crystal; symmetry; lab value; method; theoretical least direct gap [eV]
Li4N6Sr3V2; C2/m; -; hybrid DFT (HSE06); 0.93
BiSeBr; Pnma; BiSeBr (Pnma): smallest direct gap = 1.54 eV (film, room-temperature photoluminescence peak); hybrid DFT (HSE06); 2.37